Computed values

Ag2AsS2 [C2/m] was studied in r2SCAN+rVV10, where its formation energy equals -0.09 eV/atom.
TcAg2I6 [R-3] was studied in r2SCAN+rVV10, where its formation energy equals -0.23 eV/atom.
In experiments on LiPF6 (R-3), the formation enthalpy is -2296 kJ/mol (298.15 K). Within PBE, LiPF6 [R-3] is found to have a formation energy of -2.72 eV/atom.
Within r2SCAN+U+rVV10, Mn2NiO4 [Fdd2] is found to have a formation energy of -1.73 eV/atom.
In the lab, LiMnO2 (Pmmn) shows a formation enthalpy of -839.4 kJ/mol (powder, 300 K). LiMnO2 [Pmmn] was studied in r2SCAN+U, where its formation energy equals -2.17 eV/atom.
Bi2CuPr [P4/nmm] was studied in r2SCAN, where its formation energy equals -0.57 eV/atom.
Co2Mn [Fd-3m] was studied in PBE, where its formation energy equals 0.09 eV/atom.
cubic perovskite MnTlCl3 was studied in PBE+U, where its formation energy equals -1.46 eV/atom.